First-principles data

Within r²SCAN+D4, LuCoC$_2$ (Amm2, orthorhombic) is found to have an atomic volume of 11.2 Å³/atom. Ti$_2$AlN (P6$_3$/mmc, hexagonal) was studied in LAK, where its atomic volume equals 13.3 Å³/atom. Ba$_5$(BO$_3$)$_3$F (Pnma, orthorhombic) was studied in r2SCAN, where its atomic volume equals 16.4 Å³/atom. As measured, it has a volume of 16.12 Å³/atom (293 K, diffraction). D03 Fe$_3$Ga (Fm$\bar{3}$m, cubic) was studied in rVV10, where its atomic volume equals 12.0 Å³/atom. Measurements on Fe3Ga (Pm-3m) find a volume of 12.45 Å³/atom (diffraction). NaLuS$_2$ (R$\bar{3}$m, rhombohedral) was studied in HSE06, where its atomic volume equals 22.1 Å³/atom. Experimentally, it has a volume of 21.49 Å³/atom (293 K, diffraction). 1T-TiS$_2$ was studied in BEEF-vdW, where its atomic volume equals 21.2 Å³/atom. In the lab, it shows a volume of 19.14 Å³/atom (diffraction). Within SCAN, CsCl-type CsI (Pm-3m) is found to have an atomic volume of 48.3 Å³/atom. As measured, CsI (Pm-3m) has a volume of 47.62 Å³/atom (diffraction). CsH$_2$PO$_4$ (P2$_1$/m, monoclinic) was studied in revPBE+D3, where its atomic volume equals 15.0 Å³/atom. When CsH2PO4 (P21/m) is measured, the volume is 14.67 Å³/atom (diffraction). Within vdW-DF3-opt2, Na$_3$Li(SO$_4$)$_2$·6H$_2$O (R3c, rhombohedral) is found to have an atomic volume of 9.5 Å³/atom. L12 ScRh$_3$ was studied in PBEsol, where its atomic volume equals 14.5 Å³/atom. Measurements on ScRh3 (Pm-3m) find a volume of 14.83 Å³/atom (diffraction). Within PBEsol, at 300 K with vibrations, on the crystal relaxed again in that, rutile GeO2 (P42/mnm) is found to have an atomic volume of 9.5 Å³/atom. Experimentally, GeO2 (P42/mnm) has a volume of 9.21 Å³/atom (diffraction). helvite (Be$_3$Mn$_4$Si$_3$O$_{12}$S) was studied in r2SCAN, where its atomic volume equals 12.3 Å³/atom. As measured, Be3Mn4Si3O12S (P-43n) has a volume of 12.14 Å³/atom (diffraction). In$_2$Te$_3$ (Imm2, orthorhombic) was studied in AM05, where its atomic volume equals 36.4 Å³/atom. In the lab, In2Te3 (F-43m) shows a volume of 35.18 Å³/atom (diffraction). Rh$_2$TiSn (I4/mmm, tetragonal) was studied in vdW-DF-cx, where its atomic volume equals 15.3 Å³/atom. Within r²SCAN+D3, Li$_2$In$_2$GeS$_6$ (Cc, monoclinic) is found to have an atomic volume of 22.3 Å³/atom. As measured, Li2In2GeS6 (Cc) has a volume of 22.29 Å³/atom (296 K, diffraction). marcasite-type RuSb$_2$ (Pnnm, orthorhombic) was studied in rVV10, where its atomic volume equals 22.6 Å³/atom. Measurements on it find a volume of 21.05 Å³/atom (diffraction).